Compound  Symmetry  Case  Method  Computed bandgap energy [eV]  measured
Al3GaO6  R-3  -1% biaxial strain in the (0001) plane  HSE06@PBE  6.90  Al3GaO6 (alloy, R-3c): band gap 7.88 eV (film, XPS energy-loss onset)
m-HfO2  -  -  r²SCAN  4.63  band gap 6.0 eV (monoclinic, approximate)
wurtzite InAs  -  -1.5% biaxial strain in the (0001) plane  PBEsol  0.00  InAs (wurtzite, P63mc): band gap 0.48 eV (nanostructure, 10 K, polarized photocurrent spectroscopy)
ZnSe  F-43m  on the lattice of ZnS  r²SCAN  2.61  unstrained ZnSe (wurtzite, P63mc): band gap 2.8 eV (0 K, direct)
ReSr3H7  P63/mmc  -  PBE  0.88  -
thortveitite-type Cd2As2O7  -  -  GW (G₀W₀@PBEsol)  3.53  -
Cd2AsCl  R3m  +1.6% biaxial strain in the (0001) plane  WC  0.00  -
AlB5P6  Cm  +1.6% uniaxial strain along [100]  HSE06@PBE  1.77  -